| compound | space group | case | method | remark | theoretical band gap [eV] | measured |
|---|---|---|---|---|---|---|
| RbPtO6I | P312, #149 | -1.6% biaxial strain parallel to (11-20) | PBEsol | - | 2.02 | - |
| cubic double perovskite strontium aluminum niobate | - | +1% biaxial strain parallel to (111) | HSE06 | - | 4.52 | - |
| TiW3 | C2/m, #12 | - | r2SCAN | - | 0.00 | - |
| BaGeAs2O8 | C2/m, #12 | -1% biaxial strain parallel to (001) | HSE06 | - | 5.23 | - |
| aluminium phosphate | P21, #4 | -2.4% biaxial strain parallel to (001) | HSE06 | - | 7.44 | unstrained AlPO4 (phase not stated): optical gap 8.1 eV |
| In5SnBi3Te | P1 | - | r2SCAN+D3(BJ)-ATM | - | 0.00 | - |
| Hf2RuN | Immm, #71 | - | r2SCAN | - | 0.00 | - |
| Rb5KO2Te | P4/mmm | - | HSE06 | - | 1.19 | - |
| K2CdPbO4 | P2/m, #10 | - | GW (G0W0@r2SCAN) | - | 2.14 | - |
| ordered Mg0.5Zn0.5O | P3m1, #156 | +3% uniaxial deformation along [0001] | HSE06 | - | 3.43 | Mg0.5Zn0.5O (alloy, P63mc): band gap 4.5 eV (film) |
| Nb3V2Zn | Cmmm | - | HSE03 | doubtful: it relaxed to a cell whose proportions differ from the given one's by over 8% | 0.00 | - |
| RaSnF6 | R-3, #148 | - | SOGGA11-X | - | 9.96 | - |
| In4AlPAs4 | I-4m2, #119 | in the unit cell of In4AlPSb4 | HSE06 | - | 0.00 | - |
| NbWIr6 | P-6m2, #187 | - | HISS+SOC | - | 0.00 | - |
| rock-salt PbSe | Fm-3m | - | HSEsol | - | 0.56 | band gap 0.27 eV (approximate) |
| NiCu2 | I4/mmm, #139 | -1.6% uniaxial deformation along [110] | r2SCAN | - | 0.00 | - |